{"formula": "CaAuBi", "sg": "P4/nmm, No. 129", "experiment": "CaAuBi (F-43m): volume 26.80 Å³/atom (diffraction)", "xc": "r2SCAN meta-GGA", "V/N [A^3/atom]": 27.3}
{"formula": "Cs2SrSe2O8", "sg": "R-3m", "xc": "HSE06 hybrid DFT", "lattice constant a [Å]": 5.931, "cell length c [Å]": 23.44, "calculated density [g/cm3]": 4.460, "mean nearest-neighbor separation [Å]": 1.906}